Simulation summary

HSE06 run on CuSCN (space group P63mc) finished: calculated E_gap = 3.20 eV [experiment: band gap 3.6 eV]
r²SCAN run on PaLiNSe (space group R3̄m, No. 166) finished: ΔHf = -1.76 eV atom⁻¹
r²SCAN run on AuRhBa₄ (space group P2₁/c, No. 14) finished: g(EF) = 0.39 per eV per atom
r²SCAN run on ZnMg₄ (space group I4/m, No. 87) finished: distance between the nearest magnesium and zinc atoms = 2.83 Å